{"formula": "IrMn7", "sg": "Fm-3m", "case": "+1% uniaxial strain along [001]", "xc": "DFT-PBEsol", "average volume per atom [A^3/atom]": 10.9}
{"formula": "Ba3Cd2P4", "sg": "C2/m", "xc": "DFT-HSE06", "average volume per atom [A^3/atom]": 26.3}
{"formula": "C18H4Cl4N4S4", "sg": "P-1", "experiment": "volume 13.47 Å³/atom (93 K, diffraction)", "xc": "r2SCAN+D3(BJ)", "average volume per atom [A^3/atom]": 13.5}
{"formula": "Ti2NbAl", "sg": "P4/mmm", "xc": "MACE-MPA-0 (machine-learned potential)", "average volume per atom [A^3/atom]": 17.2}
{"formula": "MgCoNi3O8", "sg": "R-3m", "case": "-1.5% isotropic strain within the (11-20) plane", "xc": "DFT-HSE06", "average volume per atom [A^3/atom]": 9.8}
{"formula": "AlInS2", "sg": "R3m", "xc": "DFT-PBEsol", "average volume per atom [A^3/atom]": 19.6}
{"formula": "Sr2HfIrO6", "sg": "C2/m", "case": "P = 10 GPa", "xc": "DFT-r2SCAN", "average volume per atom [A^3/atom]": 12.4}
{"formula": "Ti2NbTe4", "sg": "C2/m", "xc": "PET-OMat-S (machine-learned potential)", "average volume per atom [A^3/atom]": 24.4}